DFT results

Formula  Symmetry  System  Method  Remark  Result  experiment
Ga6Se7  No. 11  -  DFT (PBE)  -  average first-shell bond length around the Ga site 2.790 Å  -
Pb3CdS4  No. 166  (0001) biaxial strain, ε = +2%  DFT (PBE)  -  electron effective mass 0.19 m_0  -
InB3N3As  No. 25  at a pressure of 2 GPa  PBE+D3(BJ)  -  mean atomic volume 16 A^3/atom  -
NbN  Fm-3m  at 7.5 GPa  WC  -  mean magnitude of the group velocity on the Fermi surface 8.909 10⁵ m/s  -
AlAs  -  -  DFT (PBE)  -  length of lattice vector a 5.732 Å; crystallographic density Dx 3.593 g/cm^3; mean distance to the closest neighbouring atom 2.482 Å; shortest As–neighbor distance in the first coordination shell 2.482 Å; maximum first-shell bond length around arsenic 2.482 Å  a = 5.662 Å (sphalerite, 298 K), density = 3.717 g/cm³ (zincblende, 300 K)
Sr2AsH  P4/mmm  -1% biaxial strain in the (001) plane  DFT-LDA  doubtful  DOS within ~0.2 eV of EF 0.028 states/eV per atom  -
LiBeAs  No. 129  cell parameters taken from LiCoAs  DFT (PBE)  -  mean distance to the closest neighbouring atom 2.435 Å; ⟨d⟩ from the Be site to its 12 NNs 2.605 Å  -
AlPN2  No. 51  -  rev-vdW-DF2  -  DOS within ~0.2 eV of EF 0.253 states/eV per atom  -
SbB2P3  No. 63  -  rev-vdW-DF2  -  formation energy from the elements 0.3 eV per atom  -
ScGe2SbS5  No. 156  (0001) biaxial strain, ε = +2%  SCAN  doubtful  reciprocal of the direction-averaged inverse hole effective mass 0.910 m_0  -
NaLiTaNbO6  R3  -  DFT-LDA  -  calculated minimum direct band gap 4.195 eV  -
Te2MoO9  No. 65  -  DFT-LDA  doubtful: the gap is so narrow that the bands may be inverted  reciprocal of the direction-averaged inverse hole effective mass 1.586 m_0  -
BaBeS2  No. 156  -  PET-OMat-S+D3(BJ) (machine-learned potential)  -  elastic constant C11 33.43 GPa; elastic constant C12 31.45 GPa; elastic constant C13 32.40 GPa; elastic constant C33 134.8 GPa; elastic constant C44 -62.11 GPa  -
Hg2SeS  No. 115  -  DFT (PBEsol)  -  Hill-averaged shear modulus GH 14.47 GPa; VRH-averaged elastic modulus E 39.94 GPa; elastic constant C11 81.63 GPa; elastic constant C12 34.51 GPa; elastic constant C13 50.16 GPa; elastic constant C33 66.07 GPa  -
In3GaTe3Se  No. 71  +2.4% [100] uniaxial strain  r2SCAN meta-GGA  -  DOS within ~0.2 eV of EF 0.395 states/eV per atom; tension-positive uniaxial stress 1.490 GPa  -
TlAu3NI  P3m1  -  PET-OMAD-S (machine-learned potential)  -  Hill-averaged shear modulus GH 6.60 GPa; VRH-averaged elastic modulus E 18.22 GPa; elastic constant C11 53.11 GPa; elastic constant C12 41.61 GPa; elastic constant C13 14.30 GPa; elastic constant C33 22.73 GPa  -
TaWSe2Te2  No. 156  -  DFT (PBE)  doubtful: it includes the strain energy of another functional's geometry  formation energy from the elements -0.4 eV per atom  -
KLi2AuO2  I4mm  +1.5% uniaxial strain along [110]  SevenNet-0 (machine-learned potential)  -  energy difference ΔE with respect to the unstrained lattice 0.689 meV/atom; tension-positive uniaxial stress 0.965 GPa  -
Mo4S3Se2Te3  No. 6  -  PBE+D3(BJ)  -  reciprocal of the direction-averaged inverse hole effective mass 1.403 m_0  -
Y3InN4  I4/mmm  -  SCAN  -  calculated minimum direct band gap 1.315 eV  -
trigonal BaSi2  P-3m1  -  PW91  without LO-TO splitting  ω_max(Γ) 378 cm-1  BaSi2 (orthorhombic, Pnma): highest zone-centre phonon = 486 cm⁻¹ (film, Raman microscopy)
beta-LiGaO2  -  -  DFT-LDA  -  calculated band gap Eg 3.3 eV  band gap = 5.6 eV (orthorhombic)
HfMoSe4  No. 10  cell parameters taken from HfVSe4  DFT (PBE)  doubtful: the cells may be in different spin or electronic states, so their differences needn't come from the stated change  DOS within ~0.2 eV of EF 0.600 states/eV per atom  -
Sb2GeO5  No. 36  +2.25% shear, axes [100] and [001]  DFT (PBEsol)  -  energy difference ΔE with respect to the unstrained lattice 0.247 meV/atom; shear stress 0.259 GPa  -
W3Mo5  No. 35  -  TPSS  -  DOS within ~0.2 eV of EF 0.577 states/eV per atom  -
LaYTa2O8  No. 5  -2.4% equibiaxial strain in (100), other strain components zero  DFT (PBE)  -  calculated minimum direct band gap 4.093 eV  -
PbMgSe2  P3m1  on the lattice of PbCdSe2  DFT-LDA  -  calculated band gap Eg 1.0 eV  -
Si3C2Ge  No. 156  at a pressure of 6 GPa  GFN1-xTB (tight binding)  -  mean atomic volume 14 A^3/atom  -
SnSe  -  2D form  DFT (PBEsol)  -  ionization potential (IP) 4.2 eV  -
AgCu2Sn  No. 187  -  PET-OMAD-S (machine-learned potential)  -  mean atomic volume 17 A^3/atom  -
Bi2FeAlO6  R3  +2% biaxial strain in the (0001) plane, other dimensions held  DFT (PBEsol)  not the ground state; doubtful  energy difference ΔE with respect to the unstrained lattice 10.36 meV/atom  -
NbGe2Sb  No. 160  -  DFT-LDA  -  mean atomic volume 20 A^3/atom  -